Calculated properties

According to DFT-LDA, CuLi2AsS4 [I-42m, tetragonal] has a formation enthalpy of -0.7 eV/atom.
At the RPA@r2SCAN level, TiRu [P4/mmm] shows a formation enthalpy of -0.8 eV/atom. In the lab, TiRu (Pm-3m) shows a formation enthalpy of -154 kJ/mol (by calorimetry).
According to WC, LiK2Sb [R3m, rhombohedral] has a formation enthalpy of -0.4 eV/atom.
At the GGA-PBEsol level, SnHgAg2SeS3 [Cm, monoclinic] shows a formation enthalpy of -0.2 eV/atom.
At the GGA-PBEsol level, VKF2Cl2 [P4/mmm, tetragonal] shows a formation enthalpy of -2.2 eV/atom.
According to GGA-PBEsol, Pt3CaB [P-6m2, hexagonal] has a formation enthalpy of -0.7 eV/atom.
According to RPA@r2SCAN, ZrNbS3Te [P3m1, trigonal] (remark: doubtful: it includes the strain energy of another functional's geometry) has a formation enthalpy of -1.3 eV/atom.
According to TPSS, SnPtTa6 [Pm-3, cubic] has a formation enthalpy of -0.2 eV/atom.
According to GGA-PBEsol, FeCuSrB2 [I-4m2, tetragonal] has a formation enthalpy of 0.0 eV/atom.
At the WC level, Pb3CdSn2Te6 [Amm2] shows a formation enthalpy of -0.3 eV/atom.
At the MS-B86bl level, InAgNiMg [F-43m, cubic] shows a formation enthalpy of -0.2 eV/atom.
According to PET-OMat-S (machine-learned potential), Ga2CuPd2Sc [P-3m1, trigonal] has a formation enthalpy of -0.6 eV/atom.
According to HSE, Sn2Si3C3 [Pm, monoclinic] has a formation enthalpy of 0.4 eV/atom.
At the AM05 level, ordered NaMgP0.5Sb0.5 [P4mm, tetragonal] shows a formation enthalpy of -0.5 eV/atom.
According to GGA-PBEsol, ZrCs2Br5Cl [Cm, monoclinic] has a formation enthalpy of -1.9 eV/atom.
At the r2SCAN+SOC level, Cu2MgBaSi2 [P-3m1, trigonal] shows a formation enthalpy of -0.3 eV/atom.
According to r2SCAN+D3(BJ)-ATM, CuAu-type copper indium sulfide has a formation enthalpy of -0.7 eV/atom. As measured, CuInS2 (I-42d) has a formation enthalpy of -222 kJ/mol (give or take 0.034, from 902 to 1,110 K, by Knudsen-cell mass spectrometry).
At the rMS-RPBEl level, Nb2IrCo5 [Amm2] shows a formation enthalpy of -0.2 eV/atom.
According to HSE, VInSe2 [P-6m2, hexagonal] has a formation enthalpy of -0.6 eV/atom.
According to GGA-PBEsol, Pd5AgTa4 [Cmmm, orthorhombic] has a formation enthalpy of -0.2 eV/atom.
At the GGA-PBEsol level, Ge2AlTaO6 [Pmm2, orthorhombic] shows a formation enthalpy of -2.1 eV/atom.
At the r²SCAN level, Ti4C2SbTe [P-6m2, hexagonal] shows a formation enthalpy of -0.8 eV/atom.
According to r2SCAN+D4, AuCs5SOSe [P4mm, tetragonal] has a formation enthalpy of -1.1 eV/atom.
At the r²SCAN level, YSc3Ag4 [P4/mmm] shows a formation enthalpy of -0.3 eV/atom.